Simulation summary

With GGA-PBEsol, we obtain for ilmenite cadmium metastannate (space group R-3) (+4.5% (11-20) biaxial strain) an average volume per atom of 13.7 Å³/atom.
Calculations on gallium nitride (space group P6$_{3}$/mmc) with HSE yield a computed bandgap energy of 2.59 eV. As measured, GaN (2H, P63mc) has a band gap of 3.39 eV (300 K).
With DFT-LDA, we obtain for VPtS$_{2}$Se$_{2}$ (space group P2/m) an electronic density of states near the Fermi level (within about 0.2 eV) of 0.462 states/eV per atom, a DOS spin polarization near E$_{F}$ of 69.18 % and a max. atomic spin moment m$_{s}$ of 1.168 μ_B.
Calculations on ordered Cd$_{0.5}$Zn$_{0.5}$S$_{0.125}$Te$_{0.875}$ (space group Cm) (-1% (100) biaxial strain) with MACE-MPA-0+D3(BJ) (machine-learned potential) yield an average volume per atom of 30.1 Å³/atom.
With PET-OMAD-S (machine-learned potential), we obtain for SnTiN$_{2}$ (space group Ima2) an average volume per atom of 14.8 Å³/atom.
With PBE+D3(BJ), we obtain for ScNbP$_{2}$Cl$_{2}$ (space group Pm) a mass density of 4.143 g/cc, a nearest-neighbor distance averaged over all atoms of 2.481 Å, a lattice parameter along the a axis of 4.620 Å, a lattice parameter b of 3.642 Å, a c of 6.588 Å and a lattice parameter β (conventional cell) of 101.8 °.
Calculations on Li$_{4}$FeF$_{7}$ (space group F-43m) with SevenNet-0 (machine-learned potential) yield an average volume per atom of 12.6 Å³/atom.
With r²SCAN, we obtain for β-NbRu an electronic density of states near the Fermi level (within about 0.2 eV) of 1.502 states/eV per atom and an average electron speed at the Fermi level of 3.230 10⁵ m/s.
With GGA-PBE, we obtain for Ta$_{4}$WVC$_{6}$ (space group P3m1) (-2.4% (0001) biaxial strain) an ε$_{⊥}$ (normal to the (0001) plane) of 1.980 %.
With GGA-PBEsol, we obtain for Pd2Ni2GeSi3 (space group Pm) a mean bond length between the Pd site and its 10 nearest neighbours of 2.630 Å.
With GGA-PBE, we obtain for LiScS$_{2}$ (space group R-3m) an average volume per atom of 18.0 Å³/atom.
With DFT-LDA, we obtain for niobium(V) oxide (space group Pmmn) an electron effective mass of 0.52 m_e. When Nb2O5 (α) is measured, the electron mass is 4 m_e (oxygen-deficient, n-type, Seebeck effect).
Calculations on SrZn$_{2}$N$_{2}$ (space group P2/m) (uniaxial strain ε = -0.8% along [100]) with rev-vdW-DF2 yield an average volume per atom of 15.0 Å³/atom.
With GGA-PBEsol, we obtain for LaAgTa2O7 (space group I-4m2) (-3% uniaxial strain along [110], other dimensions held) (remark: doubtful) an orientationally averaged effective hole mass (harmonic average) of 2.792 m_e.
Calculations on ordered Ge$_{0.5}$Si$_{2.5}$N$_{4}$ (space group I-4) (+2% (110) biaxial strain) with r²SCAN (remark: doubtful) yield an orientationally averaged effective hole mass (harmonic average) of 1.342 m_e and an elastic strain energy of 13.17 meV atom⁻¹.
Calculations on BaCaTa2O6 (space group P4/mmm) (at 10 GPa) with GGA-PBEsol yield an electronic density of states near the Fermi level (within about 0.2 eV) of 0.225 states/eV per atom.
Calculations on K$_{5}$RbS$_{6}$ (space group Amm2) ((100)-plane biaxial strain: -4.5%, cell clamped out of plane) with GGA-PBE yield a total (electronic + ionic) dielectric constant of 5.3.
With Stillinger-Weber (force field), we obtain for Hg5ZnS5Se (space group P2) a lowest optical-branch frequency at the BZ center (negative for an imaginary mode) of 58.67 cm⁻¹.
Calculations on HfPtSe$_{4}$ (space group P2/m) with r²SCAN+D3(BJ) yield an electron effective mass of 0.33 m_e.
With PBE+D3(BJ), we obtain for TiS3 (space group P21/m) a Voigt–Reuss–Hill shear modulus of 28.24 GPa, a modulus of elasticity (Hill average) of 70.50 GPa and a Poisson's ratio (Voigt–Reuss–Hill average) of 0.248.
With GGA-PBE, we obtain for ordered W$_{0.8}$Mo$_{0.2}$N (space group Amm2) (uniaxial strain ε = -1% along [010]) an electronic density of states near the Fermi level (within about 0.2 eV) of 0.533 states/eV per atom, an elastic strain energy of 1.767 meV atom⁻¹ and a uniaxial stress (+ tensile, − compressive) of -5.527 GPa.
With GGA-PBEsol, we obtain for Au$_{7}$Zn (space group P2/m) (uniaxial strain ε = -1.5% along [010]) an electronic density of states near the Fermi level (within about 0.2 eV) of 0.302 states/eV per atom, an elastic strain energy of 1.295 meV atom⁻¹ and a uniaxial stress (+ tensile, − compressive) of -1.405 GPa.
Calculations on trinickel aluminide (space group Fm-3m) with r²SCAN (remark: doubtful) yield an electronic density of states near the Fermi level (within about 0.2 eV) of 0.724 states/eV per atom.
With DFT-LDA, we obtain for Ca6BiSbN2 (space group Fm-3m) an average volume per atom of 21.9 Å³/atom.
Calculations on Fe3Sb (space group Pm-3m) with GGA-PBEsol yield a lowest optical-branch frequency at the BZ center (negative for an imaginary mode) of 117.2 cm⁻¹.
Calculations on dinickel silicide (space group Pnma) (uniaxial strain ε = +1% along [001]) with GGA-PBEsol (remark: doubtful) yield a uniaxial stress (+ tensile, − compressive) of 2.369 GPa.
With rev-vdW-DF2, we obtain for Na$_{2}$BaMgPNO$_{8}$ (space group P3) (uniaxial strain ε = +3.6% along [11-20]) (remark: doubtful) an orientationally averaged effective hole mass (harmonic average) of 3.560 m_e.
With MACE-MPA-0+D3(BJ) (machine-learned potential), we obtain for NaNO2 (space group Imm2) (-0.8% uniaxial strain along [001]) an average volume per atom of 13.3 Å³/atom. Measurements on unstrained NaNO2 (Imm2) find a volume of 13.92 Å³/atom (diffraction).
Calculations on NbNiSi (space group F-43m) (-1.5% (111) biaxial strain) with SevenNet-0 (machine-learned potential) yield an elastic strain energy of 2.120 meV atom⁻¹ and an average of the two in-plane principal stresses (tension taken as positive) of -1.622 GPa.
Calculations on TiTaSi$_{2}$ (space group Pm) (P = 7.5 GPa) with GGA-PBEsol yield an electronic density of states near the Fermi level (within about 0.4 eV) of 0.527 states/eV per atom.
With DFT-LDA, we obtain for InAlPSb (space group R3m) (+2% biaxial strain in the (0001) plane) an elastic strain energy of 8.459 meV atom⁻¹ and an average of the two in-plane principal stresses (tension taken as positive) of 2.486 GPa.
With PBE+D3(BJ), we obtain for ordered ReSe₁.₅Te₀.₅ (space group P3m1) (fixed W₂Se₃Te cell) an electronic density of states near the Fermi level (within about 0.2 eV) of 0.782 states/eV per atom, a DOS spin polarization near E$_{F}$ of 18.93 % and a max. atomic spin moment m$_{s}$ of 0.436 μ_B.